When V2YLaO6 (space group Pmn21) is calculated with PBEsol, the calculated VBM–CBM gap is 0.0 eV.
When SrFeNO2 (space group P4/mmm) (+2% biaxial strain in the (001) plane) is calculated with r²SCAN, the calculated VBM–CBM gap is 0.0 eV.
We ran optB88-vdW on gamma''-iron mononitride (+1.6% uniaxial strain along [110]) and found that its calculated VBM–CBM gap is 0.0 eV.
When rutile-type tantalum dioxide (+1.5% shear strain between [001] and [100]) is calculated with PBE, the calculated VBM–CBM gap is 0.0 eV. When TaO2 (P42/mnm) is measured, the band gap is 0.3 eV (film, spectroscopic ellipsometry).
When Mo3Nb3C4 (space group P4mm) (at 2.5 GPa) is calculated with LAK, the calculated VBM–CBM gap is 0.0 eV.
We ran PW91 on IrCoMo6 (space group Pm-3) (-0.75% biaxial strain in the (111) plane) and found that its calculated VBM–CBM gap is 0.0 eV.
We ran PBEsol+D3 on cadmium sulfide (CdS) (space group P63/mmc) (+3% biaxial strain in the (11-20) plane) and found that its calculated VBM–CBM gap is 0.5 eV. When unstrained CdS (P63mc) is measured, the band gap is 2.42 eV (bulk).
When B2AsN (space group P-4m2) is calculated with HSE03, the calculated VBM–CBM gap is 0.4 eV.
We ran r²SCAN on ilmenite-type magnesium metastannate and found that its calculated VBM–CBM gap is 3.5 eV. As measured, MgSnO3 (phase not stated) has an optical gap of 3.38 eV (film, direct allowed, spray-deposited from 1:1 Mg:Sn solution, annealed at 500 C, Tauc plot).
When LaLuZr2O7 (space group Imma) is calculated with PBE, the calculated VBM–CBM gap is 3.1 eV.
When α-alumina (-1.2% biaxial strain in the (0001) plane) is calculated with PBE, the calculated VBM–CBM gap is 6.1 eV. When unstrained Al2O3 (α (sapphire), R-3c) is measured, the band gap is 8.8 eV.
When Al4N3P (space group P-6m2) is calculated with r2SCAN+rVV10, the calculated VBM–CBM gap is 0.7 eV.
When V3AlO6 (space group R3) (-1.2% uniaxial strain along [0001]) is calculated with PBE, the calculated VBM–CBM gap is 0.0 eV.
We ran GW (G₀W₀@PBE) on AlGa2InAs4 (space group Cm) and found that its calculated VBM–CBM gap is 0.9 eV.
We ran HSEsol on a two-dimensional (2D) nanosheet of InSbSeTe2 (-1% biaxial strain in its plane) and found that its calculated VBM–CBM gap is 1.0 eV.
When In3GaP2As2 (space group Amm2) (at 2 GPa) is calculated with GW (G₀W₀@PBEsol), the calculated VBM–CBM gap is 0.8 eV.